First-principles data

| crystal | space group | system | measured | functional | remark | result |
|---|---|---|---|---|---|---|
| tetragonal BMg₂Pd₂Pt₄ | I4/mmm, No. 139 | - | - | optB86b-vdW | - | density of electronic states g(E) within roughly 0.4 eV on either side of the Fermi level 0.532 states/eV per atom |
| zinc aluminate spinel | - | Be dopant on a Zn site (Be_{Zn}), 1/8 substitution | - | M06-SX | - | theoretical maximum gap around the Fermi energy 6.715 eV; theoretical energy gap between occupied and unoccupied states 6.715 eV |
| magnesium aluminate spinel | Fd3̄m, No. 227 | Mn dopant on an Al site (Mn_{Al}), 1/16 substitution | - | r2SCAN | - | net μ_spin per cell 4 μB; largest atomic spin magnetic moment 3.706 μB |
| trigonal F₆Li₂Nb(101̄0) slab | P3̄1m, No. 162 | 12.8 Å thick film | - | r2SCAN | - | WF 2.8 eV |
| monoclinic BeC₁₆Mg₇ | Cm, No. 8 | two dopants in close proximity | - | HISS | - | theoretical maximum gap around the Fermi energy 4.259 eV; theoretical energy gap between occupied and unoccupied states 4.259 eV |
| hexagonal CuPt₂(0001) slab | P6₃/mmc, No. 194 | 19.7 Å thick film | - | HSE06 | doubtful | density of electronic states g(E) within roughly 0.2 eV on either side of the Fermi level 0.559 states/eV per atom |
| hexagonal Mg₂RhSi | P6₃/mmc, No. 194 | neutral vacancy on the Mg sublattice (V_{Mg}), 32-atom host supercell | - | r2SCAN | - | mean outward NN displacement Δr around the defect -0.166 angstrom; maximum displacement of a host atom from its unrelaxed position 0.541 angstrom |
| monoclinic AlF₁₀GaNa₄ | C2/m, No. 12 | - | - | SevenNet-0+D3(BJ) (machine-learned potential) | - | E_f -3.0 eV atom⁻¹ |
| monoclinic BeMgSe₂(010) slab | Cm, No. 8 | 7.7 Å thick film | - | PBEsol | - | ionisation energy 6.1 eV |
| hexagonal BaGe₂YZn₂ | P6₃/mmc, No. 194 | - | - | r2SCAN | - | density of electronic states g(E) within roughly 0.4 eV on either side of the Fermi level 0.480 states/eV per atom |
| InSb5Te9 | P1 | neutral Sb-on-Te antisite (site 5 of 9), 30-atom cell | - | rVV10 | - | density of electronic states g(E) within roughly 0.4 eV on either side of the Fermi level 0.375 states/eV per atom |
| trigonal CHfN₂Ti₂ | P3̄m1, No. 164 | - | - | r2SCAN+SOC | - | E_f -1.6 eV atom⁻¹ |
| TaNbMo4P6 | P-6m2 | - | - | rev-vdW-DF2 | - | density of electronic states g(E) within roughly 0.4 eV on either side of the Fermi level 0.448 states/eV per atom |
| Pb2SnS3 | Immm | - | - | HSE06 | - | theoretical minimum direct band gap 0.395 eV |
| orthorhombic Cu₂HgS₄Sn(110) slab | Pmn2₁, No. 31 | 10.1 Å thick film | - | HSE06 | - | ionisation energy 5.5 eV |
| B8 aluminum arsenide | - | S dopant on an As site (S_{As}), doped with 5.56% sulfur | - | HSE06 | doubtful | density of electronic states g(E) within roughly 0.4 eV on either side of the Fermi level 0.083 states/eV per atom |
| tetragonal BaGe₂IrRu | I4̄m2, No. 119 | - | - | PET-OMat-S (machine-learned potential) | - | cell volume per atom 22 Å3/atom |
| wurtzite-kesterite copper zinc silicon sulfide | - | Au dopant on a Zn site (Au_{Zn}), 1/4 substitution | undoped Cu2ZnSiS4 (orthorhombic, wurtzite-derived, Pmn21): band gap = 3.25 eV | r2SCAN | - | theoretical maximum gap around the Fermi energy 1.982 eV; theoretical energy gap between occupied and unoccupied states 0.000 eV |
| triclinic As₃Nb₄P₃Ta₂ | P1, No. 1 | Hf dopant on a Nb site (Hf_{Nb}) (site 3 of 4), 1/16 substitution | - | r2SCAN | - | substitution energy -0.3 eV |
| trigonal C₂HfSb₂Sc₃ | P3m1, No. 156 | - | - | PBEsol | without LO-TO splitting | highest phonon wavenumber at q = 0 (without LO–TO splitting) 528 1/cm |
| Li2TiTeO6 | R3 | Ta substituting for Ti, 1 in 4 | undoped Li2TiTeO6 (Pnn2): band gap = 3.67 eV | TM | - | theoretical maximum gap around the Fermi energy 2.638 eV; theoretical energy gap between occupied and unoccupied states 0.000 eV |
| RaO | Fm-3m | (110) surface, 4.0 Å film | - | N12-SX | - | theoretical E_g 2.4 eV |
| monoclinic Ca₅MgS₆(010) slab | C2/m, No. 12 | 5.9 Å thick film | - | LDA | - | ionisation energy 4.2 eV |
| monoclinic AuC₂₄Mg₁₅ | Cm, No. 8 | - | - | rMS-RPBEl | - | largest atomic spin magnetic moment 0.152 μB |
| trigonal Al₄Cu₅Ni | P3m1, No. 156 | Si dopant on an Al site (Si_{Al}) (site 1 of 4), doped with 25% silicon | - | mTASK | doubtful | net μ_spin per cell 0.715 μB; largest atomic spin magnetic moment 0.722 μB |
| orthorhombic FeGe₈Y₄ | Pmm2, No. 25 | - | - | r2SCAN | - | density of electronic states g(E) within roughly 0.4 eV on either side of the Fermi level 0.409 states/eV per atom; spin polarization P close to the Fermi level -15.85 %; largest atomic spin magnetic moment 2.144 μB |
| rhombohedral CdPbSe₂ | R3m, No. 160 | P dopant on a Se site (P_{Se}) (3-fold site), 1/14 substitution | - | rVV10 | doubtful | substitution energy 2.1 eV |
| trigonal N₃Ti₂Zr | P3̄m1, No. 164 | Bi dopant on a Zr site (Bi_{Zr}), 1/8 substitution | - | PBEsol | - | density of electronic states g(E) within roughly 0.4 eV on either side of the Fermi level 0.391 states/eV per atom |
| D022 VPt3 | I4/mmm | - | VPt3 (phase not stated): ordered moment = 1 μB (for V, 1.7 K, atomically ordered) | r2SCAN+D3(BJ) | - | density of electronic states g(E) within roughly 0.4 eV on either side of the Fermi level 0.849 states/eV per atom; spin polarization P close to the Fermi level 35.92 %; largest atomic spin magnetic moment 1.317 μB |
| hexagonal CuNb₂Zn₃ | P6₃/mmc, No. 194 | - | - | optB88-vdW | - | density of electronic states g(E) within roughly 0.4 eV on either side of the Fermi level 0.850 states/eV per atom |
| tetragonal OSc₂Y₂ | P4/mmm, No. 123 | - | - | HISS | - | density of electronic states g(E) within roughly 0.4 eV on either side of the Fermi level 0.651 states/eV per atom |
| trigonal BaNbO₈P₂ | P3̄m1, No. 164 | - | - | PBEsol | - | elastic constant C33 78.61 GPa; elastic constant C44 41.73 GPa; Hill-averaged Poisson ratio 0.264 |